First-principles data

## Ir₂RhPt intermetallic (P4mm, No. 99)
PET-MAD-S 1.6 (machine-learned potential) results
compression modulus: 259 GPa

## AlNb₂C MAX phase (P6₃/mmc, No. 194)
DFT-PBEsol results
resistivity ρ at 300 K: 16.3 micro-ohm cm
expt.: resistivity 29 μΩ cm (300 K)